When rhombohedral CIn2S (space group R3m) is calculated with LDA, the V/N is 20.0 Å³/atom.
When rhombohedral AlB3N2P2 (space group R3m) is calculated with PBEsol, the V/N is 9.9 Å³/atom.
We ran PBE on tetragonal ScTaO4 (scandium tantalum oxide) (space group P-4m2) and found that its V/N is 10.8 Å³/atom.
Experiment gives K (Im-3m) a volume of 72.23 Å³/atom (78 K, diffraction). When cubic K (space group Fm-3m) is calculated with r2SCAN+rVV10, the V/N is 74.8 Å³/atom.
We ran PBEsol on rhombohedral ordered FeGe0.25Si0.75 (space group R3) and found that its V/N is 11.1 Å³/atom.
We ran LDA on trigonal In4GaAlN6 (indium gallium aluminum nitride) (space group P3m1) (uniaxially strained by +2% along [11-20]) and found that its V/N is 13.7 Å³/atom.
When hexagonal P2S3Ti3 (space group P-62m) ((0001) plane strained biaxially by -0.5%) is calculated with PBE, the V/N is 16.8 Å³/atom.
When tetragonal La-Au-Al compound LaAuAl3 (space group I4mm) (at a pressure of 3 GPa) is calculated with LDA, the V/N is 19.4 Å³/atom.
We ran RPBE on SiGe (space group I-4m2) (-2.4% biaxial strain in the (001) plane) and found that its V/N is 21.9 Å³/atom.
When 3C-CGe ((001) plane strained biaxially by +3%) is calculated with PBEsol, the V/N is 12.3 Å³/atom.
When trigonal C5GeSi6 (space group P31m) (uniaxially strained by -1.5% along [11-20]) is calculated with PET-MAD-S 1.6+D3(BJ) (machine-learned potential), the V/N is 11.5 Å³/atom.
We ran PET-OMat-S (machine-learned potential) on orthorhombic BaPbTi2O6 (barium lead titanium oxide) (space group Amm2) (at a pressure of 3 GPa) and found that its V/N is 12.9 Å³/atom.